Computed values

PBEsol, Reuss's bound at 300 K predicts that AgBS2 (I-42d) has a PBEsol Reuss bulk modulus KR at 300 K of 99 GPa. hybrid DFT (HSE06) predicts that F6PbZn (R-3) has a calculated band gap Eg of 4.27 eV. DFT (r2SCAN) predicts that Bi2Na4O5 (P-3m1) has a ΔHf of -1.38 eV/atom. DFT (r2SCAN) gives NaPd8 (I4/mmm) a bulk modulus B of 141 GPa. r2SCAN+U gives NaVF3 (P6322) a crystallographic density Dx of 3.17 g/cm³. DFT (r2SCAN) predicts that chalcopyrite zinc silicon nitride has a net magnetic moment μ of 0.00 μB/atom. DFT (PBE) predicts that B4Ni3RuTm (Pmn21) has a volume per atom of 10.3 Å3/atom. r2SCAN+D4 gives boron tribromide (BBr3) (P63/m) a net magnetic moment μ of 0.00 μB/atom. DFT (PBE) gives Zr2CH (Fd-3m) a net magnetic moment μ of 0.00 μB/atom. evGW0 predicts that monoclinic lithium metaborate has a calculated band gap Eg of 9.56 eV. In the lab, it shows an optical gap of 7.56 eV (vacuum-UV transmission cutoff). HSEsol gives PbFCl-type strontium fluoroiodide a net magnetic moment μ of 0.00 μB/atom. DFT (PBE) gives B2C2Y (P4/mbm) a ΔHf of -0.45 eV/atom.